First-principles data

At the MACE-MPA-0 (machine-learned potential) level, PdCuSn2 (Pnnm) shows a lowest Γ-point phonon frequency excluding acoustic modes (imaginary reported as negative) of 42.65 1/cm.
At the optB88-vdW level, Cu3FeSi4 (R3) shows an average DOS within approximately ±0.2 eV of the Fermi level of 0.440 states/eV per atom.
At the PBEsol level, MgZnO$_{2}$ (P3m1) ((0001) plane strained biaxially by +3%) (remark: doubtful) shows a direction-averaged hole mass m$_{h}$ (harmonic mean) of 0.693 m_e.
According to PBEsol, HfWTi$_{2}$O$_{8}$ (Pmm2) has a lowest Γ-point phonon frequency excluding acoustic modes (imaginary reported as negative) of 29.05 1/cm.
At the PBE level, GaSiGe2 (P1) (P1 order with 62% unlike pairs) (remark: doubtful: it includes the strain energy of another functional's geometry) shows an energy relative to the P2 ordering of -3.121 meV atom⁻¹.
At the PBEsol level, BaSnO$_{2}$S (P4/mmm) (remark: doubtful) shows an average DOS within approximately ±0.2 eV of the Fermi level of 0.097 states/eV per atom.
According to PBE0@PBE, Li$_{6}$SiMoO$_{8}$ (Pm) ((001) plane strained biaxially by +3%, remaining dimensions unchanged) has a calculated band gap of 5.41 eV.
According to PBE, Ba$_{2}$HfPbO$_{6}$ (P4/mmm) has a calculated minimum direct band gap of 0.536 eV.
Experimentally, SrTiO3 (cubic perovskite, Pm-3m) has a highest zone-centre phonon of 546 cm⁻¹ (earlier experimental reports). According to PBEsol, SrTiO$_{3}$ (Amm2) (remark: without LO-TO splitting) has a highest Γ-point phonon frequency of 544 1/cm.
At the PBEsol level, Ga$_{2}$AlAs$_{3}$ (Imm2) shows a conduction-band effective mass of 0.06 m_e.
At the SevenNet-0 (machine-learned potential) level, Sn3Se2Te (P-3m1) shows a lowest Γ-point phonon frequency excluding acoustic modes (imaginary reported as negative) of -43.84 1/cm.
According to PBEsol, SnSi$_{2}$O$_{6}$ (C2) ([001], [010] shear strain component = +1.8%) has an energy relative to the unstrained structure of 0.307 meV atom⁻¹ and a σ$_{shear}$ of 0.385 GPa.